Q: What does HSE give for a Zn atom occupying an In lattice site in a sheet of InGaSe2 (1 out of 9) (remark: doubtful)?
A: The electron affinity is 5.71 eV.

Task: estimate the PBEsol+D3(BJ) result for the (110) face of CdTe (11.7 Å thick).
Answer: electron affinity 3.97 eV
As measured, CdTe (F-43m) has an electron affinity of 4.28 eV (p-type).

Task: estimate the PBE+D3(BJ) result for a 2D sheet of SnSSe [Cm] (1 monolayer) (remark: doubtful).
Answer: electron affinity 5.24 eV

Task: estimate the GGA-PBE result for the (11-20) face of wurtzite CdS [P63mc] (6.2 Å thick).
Answer: electron affinity 4.00 eV
Measurements on CdS (P63mc) find an electron affinity of 4.8 eV (single crystal, photoemission).

Task: estimate the HSEsol result for a (001) slab of InI (≈12 Å thick, In → K substitution at the outermost In sites).
Answer: electron affinity 2.24 eV

Q: What does PBE+D3(BJ) give for a 2D sheet of Sn3S4Se2 [Cm] (1 monolayer) (remark: doubtful)?
A: The electron affinity is 5.31 eV.

Task: estimate the PBE+D3 result for the (100) face of Ge3Si2C [Imm2] (3.6 Å thick).
Answer: electron affinity 4.54 eV

Task: estimate the rev-vdW-DF2 result for a 2D sheet of GeSb2Se2Te2 [R3m] (2-layer-thick film) (remark: doubtful).
Answer: electron affinity 5.21 eV

Task: estimate the HSE06@PBE result for the (010) face of BiSbSe3 [Cc] (11.2 Å thick).
Answer: electron affinity 3.82 eV

Task: estimate the revTPSS result for a (100) slab of In2AlN3 (~10 Å thick, indexed on the ordered crystal's axes, outermost In replaced by Sb).
Answer: electron affinity 3.20 eV

Task: estimate the optB88-vdW result for the (100) surface of orthorhombic ZnGeN2 [Pna21] (11.0 Å film).
Answer: electron affinity 4.76 eV

Q: What does PBE0@PBE give for a 2D sheet of orthorhombic GeS (3-layer-thick film)?
A: The electron affinity is 2.98 eV.
Measurements on GeS (Pnma) find an electron affinity of 4.11 eV (photoemission ionisation energy minus band gap).

Task: estimate the HSE03 result for the (010) face of Ta2O5 [Cmmm] (19.5 Å thick).
Answer: electron affinity 4.38 eV
Measurements on Ta2O5 (phase not stated) find an electron affinity of 3.2 eV.

Q: What does GGA-PBEsol give for the (110) surface of zinc-blende GaAs [F-43m] (10.1 Å film)?
A: The electron affinity is 4.27 eV.
Measurements on it find an electron affinity of 4.07 eV (single crystal, (110) face, photoelectric threshold minus gap).

Q: What does LDA give for a 2D sheet of YInSSe2 [R3m] (2-layer-thick film) (remark: doubtful)?
A: The electron affinity is 6.33 eV.

Q: What does GGA-PBEsol give for a sheet of HfSe2?
A: The electron affinity is 5.04 eV.

Q: What does r2SCAN+rVV10 give for the (010) face of TaVO5 [P21/m] (9.3 Å thick)?
A: The electron affinity is 5.17 eV.

Task: estimate the GGA-PBEsol result for the (110) surface of MgO [Fm-3m] (4.5 Å film).
Answer: electron affinity 3.17 eV
In the lab, MgO (Fm-3m) shows an electron affinity of 0.85 eV.

Task: estimate the r²SCAN result for a 2D sheet of ZrTiSn2S8.
Answer: electron affinity 6.30 eV

Q: What does HSE give for a 2D sheet of CrBr3 [R-3] (2-layer-thick film)?
A: The electron affinity is 4.56 eV.

Q: What does PBE+D3(BJ) give for a 2D sheet of BiSb3Se2Te4 [Cm] (1 monolayer)?
A: The electron affinity is 4.31 eV.

Task: estimate the LDA result for a 2D sheet of InGaSSe [R3m] (4-layer-thick film) (remark: doubtful).
Answer: electron affinity 5.90 eV

Q: What does HSE give for the (100) face of rutile TiO2 [P42/mnm] (11.5 Å thick)?
A: The electron affinity is 4.99 eV.
When TiO2 (rutile, P42/mnm) is measured, the electron affinity is 3.9 eV (approximate).

Task: estimate the HSE06@PBE result for a 2D sheet of Ge4SSeTe2 [Pm] (2-layer-thick film) (remark: doubtful).
Answer: electron affinity 3.85 eV

Task: estimate the GGA-PBEsol result for the (11-20) face of GaAlN2 [P3m1] (9.4 Å thick).
Answer: electron affinity 3.55 eV

Task: estimate the GGA-PBEsol result for a 2D sheet of As2Sb2SeTeS4 (remark: doubtful).
Answer: electron affinity 4.89 eV

Q: What does GGA-PBEsol give for the (11-20) surface of In2NAs [P3m1] (7.7 Å film)?
A: The electron affinity is 4.56 eV.

Q: What does r²SCAN give for the (10-10) face of wurtzite SiGe (H-terminated 6.8 Å slab)?
A: The electron affinity is 3.39 eV.

Q: What does GGA-PBE give for the (100) surface of CdZn4S5 [I-4m2] (3.9 Å film)?
A: The electron affinity is 3.53 eV.

Q: What does GGA-PBEsol give for the (001) face of monoclinic InGaO3 [C2/m] (11.8 Å thick)?
A: The electron affinity is 5.96 eV.

Q: What does LDA give for the (110) surface of Cd2SSe [P4/mmm] (5.5 Å film)?
A: The electron affinity is 4.91 eV.

Task: estimate the GGA-PBEsol result for the (110) surface of C [Fd-3m] (5.0 Å film, hydrogen-capped).
Answer: electron affinity 1.13 eV